DFT results

GGA-PBE gives NaCl-type InTe (remark: without LO-TO splitting) a highest-frequency Γ mode without LO–TO splitting of 78 cm⁻¹.
GGA-PBEsol gives Si2N2O (Cmc21) (+2% biaxial strain in the (100) plane, other dimensions held) (remark: without LO-TO splitting) a highest-frequency Γ mode without LO–TO splitting of 1049 cm⁻¹.
When SrWO4 (I41/a) at ambient pressure is measured, the highest zone-centre phonon is 921 cm⁻¹ (room-temperature Raman scattering). PET-OMAD-S (machine-learned potential) predicts that scheelite SrWO4 (I4_1/a) (at 2 gigapascals) (remark: without LO-TO splitting) has a highest-frequency Γ mode without LO–TO splitting of 912 cm⁻¹.
MACE-MPA-0 (machine-learned potential) predicts that CdZnTe2 (P-4m2) (uniaxial strain ∥ [100]: -1.5%) (remark: without LO-TO splitting) has a highest-frequency Γ mode without LO–TO splitting of 156 cm⁻¹.
Measurements on unstrained Te (crystalline tellurium, P3121) find a highest zone-centre phonon of 142 cm⁻¹ (Raman scattering). SevenNet-l3i5 (machine-learned potential) gives trigonal Te (uniaxial strain ∥ [1-100]: -0.8%) (remark: without LO-TO splitting) a highest-frequency Γ mode without LO–TO splitting of 102 cm⁻¹.
GGA-PBEsol gives Y2SSe2 (P-6m2) (+2% biaxial strain in the (0001) plane, other dimensions held) (remark: without LO-TO splitting) a highest-frequency Γ mode without LO–TO splitting of 343 cm⁻¹.
PET-OMAD-S (machine-learned potential) gives Zr3Ni3Sb4 (I-43d) (at 2.5 GPa) (remark: without LO-TO splitting) a highest-frequency Γ mode without LO–TO splitting of 288 cm⁻¹.
Measurements on unstrained AlSb (F-43m) find a highest zone-centre phonon of 319 cm⁻¹ (infrared reststrahlen reflectivity). GGA-PBEsol predicts that AlSb (uniaxial strain ∥ [110]: -0.8%) (remark: without LO-TO splitting) has a highest-frequency Γ mode without LO–TO splitting of 313 cm⁻¹.
GGA-PBEsol predicts that CsCu2Br3 (Cmcm) (on the lattice of CsCu2I3) (remark: without LO-TO splitting) has a highest-frequency Γ mode without LO–TO splitting of 180 cm⁻¹.
When unstrained AlAs (zinc blende, F-43m) is measured, the highest zone-centre phonon is 363 cm⁻¹ (Raman). GFN1-xTB (tight binding) predicts that wurtzite AlAs (P63mc) (-3% biaxial strain in the (10-10) plane, other dimensions held) (remark: without LO-TO splitting) has a highest-frequency Γ mode without LO–TO splitting of 398 cm⁻¹.
GGA-PBEsol gives ScMg2Se3F (P-6m2) (+3% biaxial strain in the (0001) plane) (remark: without LO-TO splitting) a highest-frequency Γ mode without LO–TO splitting of 331 cm⁻¹.
DFT-LDA predicts that InScN2 (P3m1) (on the lattice of InAlN2) (remark: without LO-TO splitting) has a highest-frequency Γ mode without LO–TO splitting of 701 cm⁻¹.